Calculations on tetragonal VPd5Cu4 (P4/mmm) with DFT-LDA (remark: doubtful: it includes the strain energy of another functional's geometry) yield an E_form of -0.09 eV/atom.

With TM, we obtain for the (001) surface of monoclinic RhPt8Al2 (C2/m) (11.8-Å-thick slab) an electronic density of states near the Fermi level (within about 0.2 eV) of 0.847 states/eV per atom.

With HSE06 hybrid DFT, we obtain for a substitutional Mn impurity at the Ti site (MnTi) in trigonal TiRhAs (P31m) (1 in every 9 substituted) an electronic density of states near the Fermi level (within about 0.4 eV) of 0.417 states/eV per atom, a spin polarisation near the Fermi level of 3.59 %, a total spin magnetic moment of the cell of 2.861 μB and a largest local magnetic moment (spin contribution) of 4.314 μB.

Calculations on the (001) surface of CsHg2GaSe4 (I222) (9.1 Å film) with HSE06 hybrid DFT yield a calculated VBM–CBM gap of 2.73 eV.

With r2SCAN meta-GGA, we obtain for the (100) surface of layered perovskite Sr2VO4 (5.7-Å-thick slab) a WF of 2.37 eV.

With HSE06 hybrid DFT, we obtain for the (100) surface of Sc5GeTe4 (I4/m) (13.7 Å film) a calculated VBM–CBM gap of 0.00 eV.

With DFT (PBEsol), we obtain for the (100) surface of tetragonal BaCoAuP (P4/nmm) (5.7-Å-thick slab) a surface energy σ of 1.03 J m⁻².

With PET-MAD-S 1.6 (machine-learned potential), we obtain for orthorhombic Zr10Cu4InGa (Cmmm) (remark: doubtful: it relaxed to a cell whose proportions differ from the given one's by over 8%) an E_form of -0.21 eV/atom.

As measured, bulk IrSn4 (I41/acd) has a band gap of 0 eV (a metal, no gap). With HSE06 hybrid DFT, we obtain for the (010) surface of IrSn4 (Ccce) (11.5 Å film) a calculated VBM–CBM gap of 0.00 eV.

With DFT (PBEsol), we obtain for the (100) surface of tetragonal Zr4CoPt (I422) (6.5-Å-thick slab) a WF of 3.14 eV.

Calculations on a substitutional Y impurity at the Hf site (YHf) in tetragonal perovskite SrHfO3 (1 in every 6 substituted) with r2SCAN meta-GGA (remark: doubtful: the cell's symmetry or starting geometry may have kept it from a lower structure) yield a largest local magnetic moment (spin contribution) of 0.251 μB.

Calculations on the (100) surface of tetragonal HfZrNb2Si2 (I4mm) (3.8-Å-thick slab) with rev-vdW-DF2 yield a WF of 4.01 eV.